Simulation summary

B2 LiPd by r2SCAN+rVV10 => mean atomic volume 12.8 Å3/atom; vs lab value: volume = 13.19 Å³/atom (diffraction)
Pd2YZn (space group P4/mmm) by DFT-PBEsol => mean atomic volume 17.2 Å3/atom
Al4As3In2P3 (space group P3m1) by GFN1-xTB (tight binding) => mean atomic volume 23.1 Å3/atom
CoNi5 (space group Cmmm) by HSEsol => mean atomic volume 10.6 Å3/atom
Te2W (space group R3m) by r2SCAN+rVV10 => mean atomic volume 26.0 Å3/atom
LaLiPtSn (space group F-43m) by DFT-r2SCAN => mean atomic volume 20.9 Å3/atom
MoCu3 (space group Pmm2) by DFT-PBEsol => mean atomic volume 12.5 Å3/atom
AlGaIn2P4 (space group Cm) by GFN1-xTB (tight binding) => mean atomic volume 23.8 Å3/atom
Ga3PtSc2 (space group P3m1) by DFT (LDA) => mean atomic volume 16.9 Å3/atom
Al2GaIn3Sb6 (space group P31m), +1.5% biaxial strain in the (0001) plane by DFT-HSE06 => mean atomic volume 32.8 Å3/atom
CIrLaSi (space group P4/nmm) by OFR2 => mean atomic volume 17.1 Å3/atom
AgAuIn4 (space group P4/mmm) by DFT-HSE06 => mean atomic volume 24.1 Å3/atom